First-principles data

Task: estimate the DFT-r2SCAN result for Ga3N2As [#156] ((10-10)-plane biaxial strain: +2%) (remark: without LO-TO splitting).
Answer: maximum zone-center phonon frequency (no LO-TO splitting) 630 cm⁻¹

Q: What does DFT-PBEsol give for Cs2NaInBr6 [Fm-3m] (remark: without LO-TO splitting)?
A: The maximum zone-center phonon frequency (no LO-TO splitting) is 182 cm⁻¹.

Task: estimate the HSEsol result for CuAl4GaO8 [R3m] (remark: without LO-TO splitting).
Answer: maximum zone-center phonon frequency (no LO-TO splitting) 817 cm⁻¹

Q: What does DFT-PBEsol give for Mg2Sn2P3As [C2] (+2.25% biaxial strain in the (001) plane, other dimensions held) (remark: without LO-TO splitting)?
A: The maximum zone-center phonon frequency (no LO-TO splitting) is 330 cm⁻¹.

Q: What does DFT-HSE06 give for Ru2Al3 [#139] (uniaxial strain ε = +1% along [100]) (remark: without LO-TO splitting)?
A: The maximum zone-center phonon frequency (no LO-TO splitting) is 423 cm⁻¹.

Task: estimate the DFT-r2SCAN result for MgZnIn4O8 [#216] (uniaxial strain ε = -2.25% along [111]) (remark: without LO-TO splitting).
Answer: maximum zone-center phonon frequency (no LO-TO splitting) 605 cm⁻¹

Q: What does PET-MAD-S 1.6 (machine-learned potential) give for Sc3Ti3Ru2Al4 [#139] (shear strain of +2.25% between the [100] and [001] directions) (remark: without LO-TO splitting)?
A: The maximum zone-center phonon frequency (no LO-TO splitting) is 343 cm⁻¹.

Q: What does PET-OMAD-S (machine-learned potential) give for Co2N [Pnnm] (+0.8% biaxial strain in the (001) plane) (remark: without LO-TO splitting)?
A: The maximum zone-center phonon frequency (no LO-TO splitting) is 631 cm⁻¹.

Task: estimate the PET-OMat-S (machine-learned potential) result for hcp Ti (shear strain of +4.5% between the [11-20] and [1-100] directions) (remark: without LO-TO splitting).
Answer: maximum zone-center phonon frequency (no LO-TO splitting) 219 cm⁻¹

Task: estimate the HSE06+D3 result for HOF [#19] (under 4 GPa pressure) (remark: without LO-TO splitting).
Answer: maximum zone-center phonon frequency (no LO-TO splitting) 3424 cm⁻¹

Q: What does DFT-r2SCAN give for Ca4TaNbN6 [C2] (remark: without LO-TO splitting)?
A: The maximum zone-center phonon frequency (no LO-TO splitting) is 657 cm⁻¹.

Q: What does r²SCAN+D3(BJ) give for Mg2Al2S3Te2 [#164] ((0001)-plane biaxial strain: -1.6%) (remark: without LO-TO splitting)?
A: The maximum zone-center phonon frequency (no LO-TO splitting) is 581 cm⁻¹.

Task: estimate the DFT (LDA) result for chalcopyrite ZnSiN2 (remark: without LO-TO splitting).
Answer: maximum zone-center phonon frequency (no LO-TO splitting) 912 cm⁻¹

Task: estimate the DFT-PBEsol result for VZr3Ti2N6 [P-3m1] (remark: without LO-TO splitting).
Answer: maximum zone-center phonon frequency (no LO-TO splitting) 577 cm⁻¹

Q: What does DFT-HSE06 give for AgGa3As2Se2 [#115] (remark: without LO-TO splitting)?
A: The maximum zone-center phonon frequency (no LO-TO splitting) is 281 cm⁻¹.

Q: What does DFT-r2SCAN give for AlNbO4 [#216] (remark: without LO-TO splitting)?
A: The maximum zone-center phonon frequency (no LO-TO splitting) is 1043 cm⁻¹.

Task: estimate the r²SCAN+D3(BJ) result for AgI [Cmme] (remark: doubtful: it relaxed to a cell whose proportions differ from the given one's by over 8%; without LO-TO splitting).
Answer: maximum zone-center phonon frequency (no LO-TO splitting) 203 cm⁻¹
In the lab, AgI (P63mc) shows a highest zone-centre phonon of 112 cm⁻¹ (nanostructure, Raman scattering).

Q: What does PET-OMAD-S+D3(BJ) (machine-learned potential) give for BiAsSe2Te [#11] (under 3 GPa pressure) (remark: without LO-TO splitting)?
A: The maximum zone-center phonon frequency (no LO-TO splitting) is 207 cm⁻¹.

Q: What does rVV10 give for MoTe2 [#187] (remark: without LO-TO splitting)?
A: The maximum zone-center phonon frequency (no LO-TO splitting) is 273 cm⁻¹.
As measured, MoTe2 (P63/mmc) has a highest zone-centre phonon of 290 cm⁻¹ (micro-Raman).

Q: What does DFT-r2SCAN give for 10H-ZnS ((0001)-plane biaxial strain: -0.8%) (remark: without LO-TO splitting)?
A: The maximum zone-center phonon frequency (no LO-TO splitting) is 346 cm⁻¹.
Measurements on unstrained ZnS (F-43m) find a highest zone-centre phonon of 278 cm⁻¹ (at 16 K, by Raman scattering).

Task: estimate the MACE-MPA-0 (machine-learned potential) result for Pd2AuSn [#225] (remark: without LO-TO splitting).
Answer: maximum zone-center phonon frequency (no LO-TO splitting) 132 cm⁻¹

Q: What does HISS give for K2TeS2 [#36] (lattice parameters set to Rb2TeS2 values) (remark: without LO-TO splitting)?
A: The maximum zone-center phonon frequency (no LO-TO splitting) is 371 cm⁻¹.

Q: What does DFT-r2SCAN give for LaRu2SiAs [#107] ((001)-plane biaxial strain: +0.5%) (remark: without LO-TO splitting)?
A: The maximum zone-center phonon frequency (no LO-TO splitting) is 367 cm⁻¹.

Task: estimate the DFT-PBEsol result for Mn2CuGe [P4/mmm] (remark: without LO-TO splitting).
Answer: maximum zone-center phonon frequency (no LO-TO splitting) 293 cm⁻¹